Simulation summary

* delta-tungsten mononitride (No. 187), (10-10) facet: PBEsol surface formation energy 1.67 J m-2
* monoclinic K1 P2 S6 Sb1 (No. 4): r²SCAN+rVV10 modulus of elasticity in shear 11 GPa, Young's modulus E 27 GPa
* tetragonal Cu3 Sb1 Te4 (No. 121): r²SCAN+rVV10 magnetic moment per atom 0.00 μB per atom
* orthorhombic Cu3 Na1 O2 (No. 72): HSE06 magnetic moment per atom 0.00 μB per atom
* hexagonal Cu2 Ga1 Hf1 (No. 194), (11-23) facet: r²SCAN surface formation energy 2.01 J m-2
* trigonal Fe5 Ge1 (No. 164): r²SCAN modulus of elasticity in shear 47 GPa, Young's modulus E 129 GPa
* triclinic La1 Ni1 O4 (No. 2): r²SCAN+U max. atomic moment 0.92 Bohr magnetons, saturation magnetization 0.00 T, energy gain of the FM state over the most stable alternative spin configuration -5 meV per magnetic atom
* MgHgGe2P4 (I-4), (213) surface: r²SCAN+rVV10 (remark: may be polar) surface formation energy 0.95 J m-2
* CsAgTe2 (C2/m): perturbation theory (r²SCAN) ε_inf specified in the AMSET settings 8.6
* CdIn4I6 (P4/mnc): HSE06 HSE06 minimum same-k energy spacing from the lowest conduction band to the next near the conduction band minimum (up to 5 eV) 0.38 eV
* O3-lithium chromium oxide: Meep, on r²SCAN+U with the gap of HSE06 extinction ratio of the wire grid at 193 nm 9.1 dB, TM transmittance of the wire-grid polarizer at 193 nm 54 %
* orthorhombic Hf1 P1 S1 (No. 71): HSE06 enthalpy of formation -1.41 eV atom⁻¹
* Cs2GeF6 (Fm-3m): r²SCAN CBM effective mass 0.59 m_0
* LaTe (P63/mmc): r²SCAN+rVV10 atomic volume 34.5 Å³/atom [observed: LaTe (Fm-3m): volume = 33.22 Å³/atom (diffraction)]
* Ba3WO6 (Fm-3m): r²SCAN enthalpy of formation -2.84 eV atom⁻¹
* orthorhombic Cr2SiO4 (chromium(II) orthosilicate) (No. 70): HSE06 max. atomic moment 3.01 Bohr magnetons, saturation magnetization 0.00 T, energy gain of the FM state over the most stable alternative spin configuration -136 meV per magnetic atom
* Pb2ZrTiO6 (P4mm): PBE0 static k value 94.4 [observed: PbZr0.5Ti0.5O3 (tetragonal perovskite, mainly c-axis oriented, slight rhombohedral content, P4mm): static permittivity = 250 (film, along c, 300 K, LCR meter)]
* triclinic Ca1 O8 Si3 Zn1 (No. 2), (100) facet: r²SCAN ionization potential (IP) 7.00 eV
* tetragonal Ag1 Cu2 P1 Se4 (No. 121), (001) facet: r²SCAN surface formation energy 0.30 J m-2
* monoclinic Al1 Cl2 I1 (No. 12), (111) facet: r²SCAN+rVV10 surface formation energy 0.09 J m-2
* Mg2Ge2SbP3 (C2): r²SCAN lattice contribution to the thermal conductivity along a at 300 K (Boltzmann transport, r2SCAN functional) 11.66 W/mK, lattice contribution to the thermal conductivity along b at 300 K (Boltzmann transport, r2SCAN meta-GGA) 10.55 W/mK, lattice thermal conductivity along [001] at 300 K obtained by solving the BTE with r2SCAN force constants 12.53 W/mK, phonon mean free path at 50% cumulative lattice thermal conductivity at 300 K (BTE, r2SCAN) 186.5 nm, κL (avg., isotopically pure, 300 K, r2SCAN-BTE) 11.90 W/mK, fractional four-phonon contribution to the inverse lifetime of heat-carrying phonons at 300 K from Boltzmann transport theory at the r2SCAN level 6.6 %
* α-LiAlH4 (P21/c): r²SCAN magnetic moment per atom 0.00 μB per atom
* monoclinic Ba4 Ga2 O7 (No. 14): HSE06 enthalpy of formation -2.49 eV atom⁻¹
* tetragonal Al1 Cr1 O4 Zn1 (No. 91), temperature: 300: r²SCAN+U (remark: without scattering by spins) largest eigenvalue of κ_lat (r2SCAN+U, phonon BTE, T = 300 K) 30.79 W/mK, average lattice thermal conductivity of the isotopically pure crystal at 300 K (BTE, r2SCAN+U) 31.66 W/mK, a-axis lattice thermal conductivity κ_lat at 300 K (r2SCAN+U, phonon BTE) 30.79 W/mK, b-axis κL at 300 K from the phonon BTE with r2SCAN+U 30.79 W/mK, κL along c at 300 K (r2SCAN+U, phonon BTE) 30.55 W/mK